Calculated properties

rock-salt TiC (Fm-3m) by PBEsol -> volume per atom 10 Å^3/atom; vs observed: volume = 10.13 Å³/atom (diffraction)
SnGeSi (P3m1, #156) by SevenNet-l3i5 (machine-learned potential) -> volume per atom 26 Å^3/atom
SnReS₄ (Cm, #8) by LDA -> mean density of states in a window of roughly ±0.2 eV centred on EF 0.239 states/eV per atom
BaSrSeTe (R3m, #160) by HSE06 -> computed smallest valence-to-conduction band gap at the same k-point 2.989 eV, harmonic mean of the directional hole effective masses 0.445 mₑ